First-principles data

tetragonal Li$_{10}$SiP$_{2}$S$_{12}$ (P4$_{2}$mc)
functional: MACE-MPA-0 (machine-learned potential)
atomic volume: 20 A^3/atom

monoclinic Ga$_{6}$AlN$_{2}$Sb$_{5}$ (Cm)
functional: r2SCAN
atomic volume: 23 A^3/atom

tetragonal Ni$_{7}$GeAs$_{2}$ (I4/mmm)
functional: PBEsol
atomic volume: 12 A^3/atom

trigonal Pd$_{2}$Zn$_{3}$ (P$\bar{3}$m1), (0001) plane strained biaxially by +3%
functional: LDA
atomic volume: 16 A^3/atom

tetragonal Ti$_{2}$Ru$_{8}$Zn$_{3}$InGa$_{2}$ (I4/mmm)
functional: PBEsol
atomic volume: 14 A^3/atom

ZrNiAs (Cmcm), +1.6% biaxial strain in the (001) plane
functional: rev-vdW-DF2
atomic volume: 17 A^3/atom

tetragonal Pd$_{6}$TlSb (P4/mmm)
functional: PBEsol
atomic volume: 16 A^3/atom

monoclinic ordered ZnTe0.25S0.25Se0.5 (Pm, no. 6), Pm site ordering, fraction of unlike pairs = 62%
functional: PBEsol
atomic volume: 23 A^3/atom

trigonal In$_{7}$GaSe$_{4}$S$_{4}$ (P3m1), -0.75% uniaxial deformation along [0001]
functional: rev-vdW-DF2
atomic volume: 28 A^3/atom

distorted-rutile NbO$_{2}$ (I4$_{1}$/a)
functional: MACE-MPA-0 (machine-learned potential)
atomic volume: 12 A^3/atom
measured: volume = 11.72 Å³/atom (diffraction)

Ca2Al2O5 (Immm)
functional: r2SCAN
atomic volume: 18 A^3/atom

Rh2O3(II)-type Fe$_{2}$O$_{3}$ (Pbcn), (100) plane strained biaxially by -2.25%
functional: SevenNet-0 (machine-learned potential)
atomic volume: 10 A^3/atom
measured: unstrained Fe2O3 (R-3c): volume = 10.04 Å³/atom (diffraction)

monoclinic Tl$_{4}$IrS$_{4}$ (C2/m)
functional: PBEsol
atomic volume: 22 A^3/atom

C (P43212)
functional: SCAN+rVV10
atomic volume: 6 A^3/atom
measured: C (Fd-3m): volume = 5.67 Å³/atom (293 K, diffraction)

monoclinic Fe$_{2}$Pt$_{3}$Pd$_{2}$ (C2/m)
functional: EAM (force field)
atomic volume: 14 A^3/atom

trigonal La$_{6}$Co$_{2}$Pd (P$\bar{3}$1m)
functional: r2SCAN
atomic volume: 33 A^3/atom

Y2IrPd3 (R-3m)
functional: r2SCAN+rVV10
atomic volume: 18 A^3/atom

cubic AsTe (Fm$\bar{3}$m), -1% uniaxial deformation along [001]
functional: LDA
atomic volume: 25 A^3/atom

Mn3FeCo2Ni6 (Pmm2), +1% biaxial strain in the (001) plane
functional: r2SCAN
remark: doubtful: it relaxed to a cell whose proportions differ from the given one's by over 8%
atomic volume: 12 A^3/atom

C14H14Cl2N2O4Pt (C2/c), at 4.5 GPa
functional: r2SCAN+D3(BJ)
atomic volume: 9 A^3/atom
measured: C14H14Cl2N2O4Pt (C2/c) at ambient pressure: volume = 10.99 Å³/atom (150 K, diffraction)

orthorhombic Cd$_{4}$LaZn (Pmma)
functional: PBEsol
atomic volume: 22 A^3/atom

monoclinic Zr$_{8}$Co$_{6}$PdPt (P2/m)
functional: r2SCAN
atomic volume: 17 A^3/atom

BaNiO3 (barium nickelate) (P6_3mc)
functional: r2SCAN
remark: doubtful
atomic volume: 13 A^3/atom
measured: volume = 13.20 Å³/atom (diffraction)

tetragonal NaGaTe2 (P-4m2), ε_biax = -0.5% in the (001) plane
functional: vdW-DF-C09
atomic volume: 34 A^3/atom

tetragonal Hf$_{3}$FeIr$_{2}$ (P4/mmm), (001) plane strained biaxially by +2.4%
functional: r2SCAN
atomic volume: 17 A^3/atom

orthorhombic La$_{2}$CuO$_{4}$ (Cmce), (001) plane strained biaxially by -1%
functional: PET-OMAD-S (machine-learned potential)
remark: doubtful: it relaxed to a cell whose proportions differ from the given one's by over 8%
atomic volume: 14 A^3/atom
measured: unstrained La2CuO4 (Cmce): volume = 13.58 Å³/atom (diffraction)

trigonal WMo$_{2}$VSe$_{8}$ (P3m1)
functional: rVV10
atomic volume: 21 A^3/atom

TaMo4Ni (P3m1)
functional: EAM (force field)
atomic volume: 16 A^3/atom

ZrTa3 (Fm-3m)
functional: sX-LDA
atomic volume: 18 A^3/atom

Zr4CrFe3 (P4/mmm)
functional: r2SCAN
remark: doubtful: the cell isn't fully relaxed
atomic volume: 17 A^3/atom

monoclinic GaAlNSb (Pm)
functional: PBEsol
atomic volume: 18 A^3/atom

monoclinic Li$_{2}$BaSnSTeSe$_{2}$ (Cm)
functional: AM05
atomic volume: 28 A^3/atom